Calculated properties

Calculations on zeta-Nb$_{2}$O$_{5}$ (under uniaxial strain of -1.5% in the [100] direction, other dimensions fixed) with SevenNet-0 (machine-learned potential) yield a strain energy E$_{s}$ of 2.035 meV/atom and a stress along the uniaxial loading direction (positive for tension) of -3.402 GPa. Calculations on the hafnium vanadium oxide HfVO$_{4}$ [Cmmm] with PBE+U yield a max. atomic spin moment m$_{s}$ of 1.041 Bohr magnetons. With PET-OMat-S (machine-learned potential), we obtain for the platinum sulfide Pt$_{3}$S$_{4}$ [Fd-3m] a heat of formation of -0.29 eV atom⁻¹. Calculations on the niobium nickel silicide NbNiSi$_{4}$ [F222] (at p = 6 GPa) with optB88-vdW yield a calculated E$_{g}$ of 0.00 eV. With DFT (PBEsol), we obtain for Mg$_{2}$HgIn$_{2}$Pb intermetallic [Pm] ((010)-plane biaxial strain: -3%, cell clamped out of plane) a nearest-neighbor distance averaged over all atoms of 3.016 Å, a shortest bond length from In to its first coordination sphere of 3.039 Å and a maximum first-shell In–neighbour separation r$_{max}$ of 3.605 Å. Calculations on ordered In$_{0.125}$Al$_{0.875}$N [P4/mmm] (under biaxial strain of +2% in the (001) plane) with PBE+D3(BJ) yield a calculated E$_{g}$ of 2.53 eV. Calculations on Ag [Fm-3m] (under uniaxial strain of +3.6% in the [110] direction, other dimensions fixed) with PET-OMAD-S (machine-learned potential) yield a strain energy E$_{s}$ of 9.901 meV/atom and a stress along the uniaxial loading direction (positive for tension) of 5.112 GPa. Calculations on Al1 Cs1 O4 Si1 [P6$_{3}$] with SevenNet-l3i5 (machine-learned potential) yield a Voigt–Reuss–Hill shear modulus of 43.95 GPa, an aggregate Young's modulus Y (VRH) of 108.2 GPa, an elastic stiffness coefficient c$_{11}$ of 110.5 GPa, an elastic stiffness coefficient c$_{12}$ of 33.12 GPa, an elastic stiffness coefficient c$_{13}$ of 37.72 GPa and an elastic stiffness coefficient c$_{33}$ of 182.2 GPa. Calculations on B2 Co2 Mn1 O6 [Pnnm] with PBE+U yield a V/N of 10.0 Å^3/atom. Calculations on ordered In$_{0.5}$Al$_{0.5}$P [Pmn2$_{1}$] with HSE06@PBE yield a calculated E$_{g}$ of 2.28 eV. In experiments on In0.5Al0.5P (alloy, F-43m), the smallest direct gap is 2.69 eV (film, 5 K). With PBE+D3(BJ), we obtain for the niobium molybdenum sulfide Nb$_{3}$MoS$_{8}$ [P-6m2] a heat of formation of -1.11 eV atom⁻¹. Calculations on calcite-type MgCO$_{3}$ with r2SCAN+rVV10 yield an average electron effective mass of 1.19 m_e.